Calculated properties

ordered NaMnP$_{0.25}$As$_{0.75}$ in P4mm, no. 99 by DFT (PBEsol) → volume 18.5 Å³ per atom
MgFeO3 in R-3, +3% biaxial strain in the (0001) plane by CHGNet 0.3.0 (machine-learned potential) → volume 10.7 Å³ per atom
ZrTaNb$_4$N$_6$ in C2/m, no. 12, at p = 2.5 GPa by DFT (r2SCAN) → volume 10.9 Å³ per atom
Na2InScO4 in P-3m1 by DFT (PBEsol) → volume 14.7 Å³ per atom
NbWC in P3m1, no. 156, uniaxial [11$\bar{2}$0] strain of +1% by vdW-DF-C09 → volume 13.2 Å³ per atom
TaVN$_2$ in P$\bar{6}$m2, no. 187 by DFT (PBEsol) → volume 9.6 Å³ per atom
NiCu$_3$ in C2/m, no. 12 by DFT (PBEsol) → volume 11.0 Å³ per atom
Ba3SeTe2 in P-6m2 by MACE-MPA-0 (machine-learned potential) → volume 42.0 Å³ per atom
GeScBiTe$_4$ in Cmme, no. 67 by DFT (r2SCAN) → volume 31.7 Å³ per atom
h-BN in P63/mmc, +2% uniaxial strain along [1-100] by DFT-LDA → volume 8.9 Å³ per atom [observed: unstrained BN (P63/mmc): volume = 9.04 Å³/atom (diffraction)]
Na2S in Pnma by DFT (r2SCAN) → volume 21.1 Å³ per atom [observed: Na2S (Fm-3m): volume = 23.39 Å³/atom (diffraction)]
BaLiTeF in P4/nmm by PBE+D3(BJ) → volume 24.2 Å³ per atom
HgNiO$_2$ in R$\bar{3}$m, no. 166 by DFT (PBEsol) → volume 12.3 Å³ per atom
GaAl$_2$P$_3$ in P3m1, no. 156 by GFN1-xTB (tight binding) → volume 21.8 Å³ per atom
ZrMoCN in P$\bar{3}$m1, no. 164, under biaxial strain of -1.5% in the (0001) plane by DFT (PBEsol) → volume 11.1 Å³ per atom
ZrHg$_3$ in Pm$\bar{3}$m, no. 221 by WC → volume 21.0 Å³ per atom [observed: volume = 20.79 Å³/atom (diffraction)]
SnSi$_2$CO$_8$ in C2, no. 5 by DFT (r2SCAN) → volume 12.0 Å³ per atom
K$_4$Mn$_3$O$_6$ in P$\bar{1}$, no. 2 by PBE+U → volume 19.1 Å³ per atom
Co$_2$Pd$_3$Si$_{10}$ in I4/mmm, no. 139 by DFT (PBEsol) → volume 14.3 Å³ per atom
ordered CaTi$_{0.5}$Zr$_{0.5}$O$_3$ in P4/mmm, no. 123 by DFT (PBEsol) → volume 12.5 Å³ per atom
CuInSTe in I2$_1$2$_1$2$_1$, no. 24 by PET-OMat-S (machine-learned potential) → volume 26.2 Å³ per atom
titanium dioxide-II in Pbcn, no. 60 by rigid-ion Morse (force field) → volume 10.4 Å³ per atom [observed: TiO2 (P42/mnm): volume = 10.41 Å³/atom (diffraction)]
MgAl in Fd-3m by DFT (PBE) → volume 19.5 Å³ per atom
MgCrO4 in Cmcm by PET-OMAD-S (machine-learned potential) → volume 12.1 Å³ per atom [observed: volume = 11.78 Å³/atom (diffraction)]